Computed values

Task: estimate the DFT-r2SCAN result for Mn2FePt4Ga (space group I4/mmm).
Answer: atomic volume 14 Å³/atom

Task: estimate the DFT-r2SCAN result for Cs3Cd8Sn (space group I-4m2).
Answer: atomic volume 34 Å³/atom

Q: What does DFT-PBE give for Ti2FeNi (space group Fm-3m)?
A: The atomic volume is 13 Å³/atom.

Task: estimate the DFT-r2SCAN result for Cs2NaMn3Sn3 (space group P6/mmm).
Answer: atomic volume 40 Å³/atom

Task: estimate the DFT-r2SCAN result for EuZrS3 (space group Pnma).
Answer: atomic volume 23 Å³/atom
Experimentally, it has a volume of 22.28 Å³/atom (296 K, diffraction).

Task: estimate the DFT-r2SCAN result for Mn2Co3As (space group P-3m1).
Answer: atomic volume 12 Å³/atom

Q: What does DFT-r2SCAN give for NbVTcGa (space group F-43m)?
A: The atomic volume is 15 Å³/atom.

Q: What does r2SCAN+rVV10 give for Rb6As2Te7 (space group P-1)?
A: The atomic volume is 37 Å³/atom.

Task: estimate the DFT-r2SCAN result for Co3V3O8 (space group R-3m).
Answer: atomic volume 10 Å³/atom

Q: What does DFT-r2SCAN give for SrAg4In (space group P-6m2)?
A: The atomic volume is 23 Å³/atom.

Task: estimate the DFT-r2SCAN result for CaTaO3 (space group Pnma).
Answer: atomic volume 12 Å³/atom

Task: estimate the DFT-HSE06 result for Cu4TiS4 (space group I-42m).
Answer: atomic volume 18 Å³/atom

Task: estimate the DFT-PBE result for NaLaAu2Ge2 (space group P-3m1).
Answer: atomic volume 22 Å³/atom

Task: estimate the r2SCAN+rVV10 result for Ra2CdBi2 (space group Ibam).
Answer: atomic volume 42 Å³/atom

Task: estimate the DFT-r2SCAN result for Mn3Co11Si2 (space group Pm-3m).
Answer: atomic volume 11 Å³/atom

Task: estimate the DFT-HSE06 result for NaLiAg2S2 (space group P-4m2).
Answer: atomic volume 19 Å³/atom

Task: estimate the DFT-r2SCAN result for AcPt2 (space group I41/amd).
Answer: atomic volume 25 Å³/atom

Q: What does DFT-r2SCAN give for Ti2Nb3S2 (space group I4/mmm)?
A: The atomic volume is 17 Å³/atom.

Q: What does r2SCAN+rVV10 give for Cs2MnVO4 (space group I-4)?
A: The atomic volume is 18 Å³/atom.

Task: estimate the DFT-r2SCAN result for Pd2F5 (space group C2221).
Answer: atomic volume 13 Å³/atom

Task: estimate the DFT-r2SCAN result for Cs2PtP2 (space group C2/m).
Answer: atomic volume 35 Å³/atom

Q: What does DFT-HSE06 give for Cu3TaSeS3 (space group R3m)?
A: The atomic volume is 22 Å³/atom.

Q: What does DFT-r2SCAN give for K2LiNbO4 (space group Pc)?
A: The atomic volume is 17 Å³/atom.

Q: What does DFT (LDA) give for ytterbium orthovanadate (YbVO4) (space group F-43m)?
A: The atomic volume is 27 Å³/atom.
In experiments on YbVO4 (I41/amd), the volume is 12.87 Å³/atom (diffraction).

Task: estimate the DFT-PBE result for Cs2MnCrO4 (space group C2221).
Answer: atomic volume 19 Å³/atom

Task: estimate the DFT-PBE result for Nb4C2Te3 (space group P-6m2).
Answer: atomic volume 20 Å³/atom

Task: estimate the DFT-PBE result for O3-type NaCrS2 (space group R-3m).
Answer: atomic volume 18 Å³/atom
In experiments on it, the volume is 17.77 Å³/atom (300 K, diffraction).

Q: What does r2SCAN+rVV10 give for PbCu2Br6 (space group P21)?
A: The atomic volume is 28 Å³/atom.

Q: What does DFT-r2SCAN give for RuRhZnSb (space group P4/nmm)?
A: The atomic volume is 15 Å³/atom.

Task: estimate the DFT-r2SCAN result for KCrSe2 (space group R-3m).
Answer: atomic volume 24 Å³/atom

Q: What does DFT-r2SCAN give for ZrTa5B4C4 (space group R-3m)?
A: The atomic volume is 10 Å³/atom.

Q: What does r2SCAN+U give for Mg2MnO3 (space group I4/mmm)?
A: The atomic volume is 10 Å³/atom.